Computed values

With r²SCAN, we obtain for a neutral Si vacancy (site 1 of 3) in La2RhNi3Si4 (P-4m2) (30-atom cell) an average outward displacement of the defect's nearest neighbors of 0.047 Å and a maximum host-atom displacement Δr_max of 0.115 Å.

Calculations on Ta3Mo2Cr3N4 (P4mm) with MS-B86bl (remark: doubtful) yield a DOS within ~0.4 eV of E_F of 0.313 states/eV per atom, a spin polarization P close to the Fermi level of 3.25 % and a largest local spin magnetic moment μ_spin of 2.317 μB.

Calculations on a film, in (110) orientation, of LaCoPdP2 (approximately 8 Å in thickness, {100}-oriented with respect to the parent tetragonal axes) with LDA (VWN) yield a calculated bandgap of 0.00 eV.

When Ti5Si4 (P41212) is measured, the formation enthalpy is -707 kJ/mol (direct reaction calorimetry). Calculations on Ti5Si4 (P4_12_12) with HSE yield a formation energy of -0.86 eV atom⁻¹.

Calculations on a Ba3Ag5(110) slab (Cmcm) (8.9 Å thick film) with GGA-PBEsol yield a work function Φ of 2.65 eV.

Calculations on a neutral Ag vacancy (next to 8 Ag and 4 Al) in ordered Ag3In0.5Al0.5 (P4/mmm) (32-atom cell, μ_i = μ_i(pure element)) with HSE (remark: doubtful: it includes the strain energy of another functional's geometry) yield an E_form of 0.74 eV.

Calculations on HfMoZr4N6 (Pm) with GGA-PBEsol yield an atomic volume of 11.4 Å3/atom.

With HSE, we obtain for wolframite-type indium vanadate (P2/c) a calculated bandgap of 3.11 eV.

With HSE, we obtain for Nb substituting for Ta in TaMnGe (P-62m) (1 in 9) a DOS within ~0.4 eV of E_F of 0.352 states/eV per atom, a spin polarization P close to the Fermi level of 28.73 %, a total spin magnetic moment of the cell of 28.47 μB and a largest local spin magnetic moment μ_spin of 3.580 μB.

With r²SCAN, we obtain for an ordered In0.6Ga0.4P0.8Sb0.2(11-20) slab (R3m) (4.1 Å thick film) an ionization potential of 5.59 eV.

Calculations on a neutral Mn-on-Au antisite (14-fold site) in Mn2Au3 (Fmmm) (30-atom cell, Mn-rich) with GGA-PBEsol yield an E_form of 0.94 eV.

Calculations on a two-dimensional (2D) nanosheet of ordered In0.5Ga0.5S (P6_3mc) (number of layers: 1) with HSE06@PBE yield a calculated smallest direct gap of 2.947 eV.

Calculations on ordered Mg0.5Zn0.5Se (P3m1) with HSE06+D3(BJ) yield a calculated largest spacing between adjacent energy levels near the Fermi level of 2.761 eV and a calculated occupied-unoccupied gap of 2.761 eV.

Calculations on a Cd2HgO3(010) slab (Imm2) (16.2 Å thick film) with HISS+SOC yield a calculated bandgap of 1.30 eV.

Calculations on Hf replacing Zr in ZrTaC2 (R-3m) (1-in-8 replacement) with r²SCAN yield a DOS within ~0.4 eV of E_F of 0.243 states/eV per atom.

Calculations on K5LiSb2 (R-3m) with r2SCAN+D3(BJ) yield an atomic volume of 36.6 Å3/atom.